SrGa2TiO6 in #155, using the SrAl2TiO6 cell parameters
functional: HSE06
computed E_gap: 3.24 eV

NbVO5 in #8
functional: PBEsol
formation energy: -2.53 eV/atom

2H-SiC, (0001)-plane biaxial strain: +1.5%
functional: rSCAN
V/N: 10.6 A^3/atom
experimental value: unstrained SiC (P63mc): volume 10.34 Å³/atom (diffraction)

Cs2PbSnBr5Cl in #38
functional: PBEsol
average electron effective mass: 0.15 m_e